DFT results

[r2SCAN+rVV10] hexagonal Ge2Sb2Te5, +3% [1-100]/[0001] shear strain (remark: doubtful: the k-mesh, or the interpolation on it, may be too coarse): electronic density of states near the Fermi level (within about 0.2 eV) = 0.101 states/eV per atom
[HLE16] Cl [Cmce], pressurized to 1.5 GPa: theoretical band gap = 3.00 eV
[M06] Ba2MgHgO4 [P2/m]: theoretical band gap = 3.78 eV
[r2SCAN] Zr3TaSn2 [P-3m1]: E_f = -0.38 eV atom⁻¹
[SOGGA11] In4GaN5 [I-4], +2.4% biaxial strain in the (001) plane: ΔE vs. the undeformed cell = 5.915 meV/atom, average in-plane normal stress (+ tensile, − compressive) = 2.601 GPa
[HSE06] SrTa4O11 [P6322], pressurized to 16 GPa: mean atomic volume = 12.1 A^3/atom; vs observed: SrTa4O11 (P6322) at ambient pressure: volume 13.05 Å³/atom (295 K, diffraction)
[GW (G0W0 from HSE06)] BaCaHf2O6 [P4/mmm]: theoretical band gap = 5.91 eV
[PBEsol] In5GaN3Sb3 [Pmm2]: electronic density of states near the Fermi level (within about 0.4 eV) = 0.358 states/eV per atom